When MgAg2C2O6 (No. 148) is calculated with DFT-PBEsol, the calculated minimum direct band gap is 1.579 eV.

When MoWS2Se2 (No. 187) is calculated with DFT-PBE, the electron band mass is 0.63 mₑ.

When a sheet of hafnium disulphide (HfS2) is calculated with hybrid DFT (HSE06), the VBM depth below vacuum is 6.99 eV.

We ran DFT-PBEsol on Al4O5 (aluminum oxide) (No. 63) (at 10 GPa) and found that its longest Al bond length in the first coordination shell is 1.924 Å and its relative change in volume ΔV/V0 is -6.570 %.

When a sheet of BiSbSe3 is calculated with DFT-PBEsol (remark: doubtful), the VBM depth below vacuum is 5.67 eV.

We ran r²SCAN+SOC on NbSi5C6 (No. 156) and found that its formation enthalpy is -0.20 eV atom⁻¹.

When SnPb2Se2Te (No. 44) is calculated with PET-MAD-S 1.6 (machine-learned potential), the cell volume per atom is 30.8 Å³/atom.

We ran DFT (r2SCAN) on Co3Zn2O8 (cobalt zinc oxide) (No. 186) (+1% biaxial strain in the (0001) plane) and found that its cell volume per atom is 9.9 Å³/atom.

We ran PET-MAD-S 1.6 (machine-learned potential) on SrCdF4 (strontium cadmium fluoride) (No. 129) and found that its lowest zone-center optical phonon frequency (negative if imaginary) is 50.00 cm-1.

When Y2InGaSe6 (yttrium indium gallium selenide) (No. 187) is calculated with DFT (LDA), the cell volume per atom is 26.3 Å³/atom.

When Pb3Nb2SnO9 (lead niobium tin oxide) (No. 6) is calculated with DFT-PBEsol (remark: doubtful), the electron band mass is 1.75 mₑ.

We ran DFT (LDA) on VSnS4 (vanadium tin sulfide) (No. 65) (at 1 GPa) and found that its average DOS within approximately ±0.2 eV of the Fermi level is 0.478 states/eV per atom, its spin polarisation of the electronic states near the Fermi level is 52.66 % and its maximum local spin moment is 0.867 μ_B.

When In5AlSb6 (indium aluminum antimonide) (No. 8) (+1.5% uniaxial strain along [010]) is calculated with DFT-PBE, the cell volume per atom is 35.6 Å³/atom.

When Li2ThN2 (lithium thorium nitride) (No. 147) (at 3 GPa) is calculated with DFT (r2SCAN), the cell volume per atom is 12.7 Å³/atom. When Li2ThN2 (P-3) at ambient pressure is measured, the volume is 13.11 Å³/atom (diffraction).

When Cr3Mn3Zn2C2 (chromium manganese zinc carbide) (No. 99) is calculated with MACE-MPA-0 (machine-learned potential), the bulk modulus is 149 GPa.

We ran DFT (LDA) on Na2S (P63/mmc) (at 2 GPa) and found that its orientationally averaged effective hole mass (harmonic average) is 0.510 mₑ.